Benchmark for Pd2HfIn (Fm-3m)

Electron-phonon coupling. Calculations give 0.85 with r²SCAN. In the lab it is 0.58 (polycrystal, by McMillan's formula, inverted McMillan formula from Tc and the Debye temperature).

Band gap. Calculations give 0.00 eV with optB88-vdW, 0.00 eV with LDA, 0.00 eV with LAK, 0.00 eV with WC, 0.00 eV with OFR2, 0.00 eV with r2SCAN-L, 0.00 eV with rVV10, 0.00 eV with r²SCAN, 0.00 eV with r2SCAN+rVV10, 0.00 eV with r2SCAN+SOC, 0.00 eV with HSE06, 0.00 eV with GGA-PBEsol, 0.00 eV with r2SCAN+D3(BJ)-ATM and 0.00 eV with HISS. Measurements give 0 eV (Heusler, a metal, no gap).

Lattice constant a. Calculations give 6.545 Å with r²SCAN, 6.501 Å with GGA-PBEsol, 6.503 Å with MS2, 6.51 Å with vdW-DF-cx, 6.444 Å with LDA, 6.639 Å with revPBE, 6.629 Å with BEEF-vdW, 6.595 Å with GGA-PBE, 6.525 Å with PBE+D3, 6.535 Å with r2SCANh, 6.552 Å with HSE06, 6.552 Å with PBE0, 6.523 Å with r2SCAN0 and 6.495 Å with AM05. In the lab it is 6.534 Å (polycrystal, powder X-ray diffraction) and 6.53 Å (L2_1 Heusler, polycrystal, powder XRD).

Superconducting temperature. Calculations give 3.6 K with r2SCAN, by Allen and Dynes formula, 3.4 K with r2SCAN, by McMillan's formula and 3.2 K with r²SCAN. Experiment gives 2.4 K (Heusler, polycrystal, bulk transition; broad onset already at about 3.1 K, resistivity).

Debye temperature. Calculations give 232 K with r²SCAN. Experiment gives 243 K (Heusler, ceramic, calorimetric, specific heat).